First-principles data

potassium tin iridium sulfide (KSn₂IrS₆) in C2/m
functional: DFT-r2SCAN
average volume per atom: 27 A^3/atom

Na₅MgSiAs in Pmma
functional: DFT-PBE
magnetization M: 0.0 μB/atom

Be₂Os(CN)₆ in P3̄1m
functional: DFT-r2SCAN
magnetization M: 0.0 μB/atom

calcium oxide (CaO₆) in Pmm2
functional: DFT-r2SCAN
ρ_calc: 2.57 g/cm^3
energy relative to competing phases: 277 meV atom⁻¹
crystal binding energy relative to isolated atoms: 3.40 eV atom⁻¹

zirconium antimonide (Zr₅Sb₄) in P6₃/mcm
functional: DFT-r2SCAN
heat of formation: -0.8 eV atom⁻¹

NASICON Na₄V₂(PO₄)₃
functional: DFT-r2SCAN
ρ_calc: 3.24 g/cm^3
energy relative to competing phases: 6 meV atom⁻¹
crystal binding energy relative to isolated atoms: 5.24 eV atom⁻¹
electronic density of states at the Fermi level N(EF): 0.30 per eV per atom

tetragonal CsN3 in I4/mcm
functional: derived from the RPA on formation and cohesion (on PBEsol's orbitals)
RPA-calculated energy of formation per atom of nitrogen: -0.03 eV

Sc2Te3 in Fddd
functional: r2SCAN+rVV10
magnetization M: 0.0 μB/atom

manganese technetium oxide (MnTcO₃) in R3c, double counting: following, kelvin: 600
functional: PBEsol+DMFT at 600 K
relative DMFT spectral weight of the magnetic ions at the poorer gap edge (taken as 0 for no gap or a gap set by a wide band): 70 %

intermetallic WNiIr₂ in P4/mmm
functional: DFT-r2SCAN
average volume per atom: 14 A^3/atom

FeSeS in P2₁/c
functional: DFT-r2SCAN
magnetization M: 0.0 μB/atom

intermetallic Cr₃Ga in Pm3̄n
functional: DFT-PBE
magnetization M: 0.0 μB/atom

sodium copper sulfide (NaCu₃S₂) in P4̄2m, compare: mixture
functional: RPBE against the same mixture
E_RPBE(compound) − E_RPBE(competing-phase mixture): 12 meV atom⁻¹

intermetallic MgPd₂Al₂ in P3̄m1, (101̄1) face
functional: DFT-r2SCAN
work function: 3.6 eV

Nb₃Sb₂Te₅ in I4̄3m
functional: DFT-r2SCAN
bulk modulus B: 98 GPa

magnesium palladium arsenide (MgPd₄As₂) in P4₂/mnm
functional: DFT-r2SCAN
heat of formation: -0.4 eV atom⁻¹

Ca₂TeI₂ in P3̄m1
functional: r2SCAN+rVV10
heat of formation: -1.9 eV atom⁻¹

cobalt uranium oxide (CoU₂O₆) in P321
functional: r2SCAN+U
heat of formation: -3.1 eV atom⁻¹

Ta2V2GaAl in Cmcm
functional: DFT-r2SCAN
ρ_calc: 10.19 g/cm^3
crystal binding energy relative to isolated atoms: 5.56 eV atom⁻¹
electronic density of states at the Fermi level N(EF): 0.71 per eV per atom

Ba₂CuO₂I₂ in P2₁/m
functional: r2SCAN+rVV10
average volume per atom: 27 A^3/atom

cobalt sulfide (CoS) in P3̄m1
functional: r2SCAN+rVV10
average volume per atom: 17 A^3/atom
measured: CoS (P63/mmc): volume 12.66 Å³/atom (diffraction)

lithium barium fluoride (Li₂BaF₄) in Ama2
functional: DFT-r2SCAN
average volume per atom: 12 A^3/atom

lutetium mercury fluoride (LuHg₂F₇) in Fd3̄m
functional: DFT-r2SCAN
ρ_calc: 8.62 g/cm^3
energy relative to competing phases: 176 meV atom⁻¹
crystal binding energy relative to isolated atoms: 3.69 eV atom⁻¹

intermetallic Ni₃Pt in P6₃/mmc
functional: DFT-r2SCAN
average volume per atom: 12 A^3/atom

niobium indium sulfide (NbIn₈S) in P3̄m1
functional: DFT-r2SCAN
magnetization M: 0.0 μB/atom

potassium mercury arsenide (K₄HgAs₂) in R3̄m
functional: DFT-r2SCAN
average volume per atom: 38 A^3/atom
measured: volume 37.93 Å³/atom (diffraction)

KLi₂(OH)₃ in P2₁/m
functional: r2SCAN+rVV10
heat of formation: -1.6 eV atom⁻¹

Cu3TaTe4 in P-43m
functional: DFT-HSE06
heat of formation: -0.4 eV atom⁻¹

hafnium tin sulfide (Hf₅Sn₂S₁₂) in C2/m
functional: DFT-PBE
average volume per atom: 31 A^3/atom

YMoI₄Br₂ in C2
functional: DFT-HSE06
calculated electronic band gap: 2.7 eV

TlNbO3 in Ima2, share: 40
functional: HSE06 with 40% exact exchange
energy gap Eg from HSE06 with a mixing parameter of 40%: 2.09 eV

GdC4 in P21/c
functional: DFT-r2SCAN
average volume per atom: 12 A^3/atom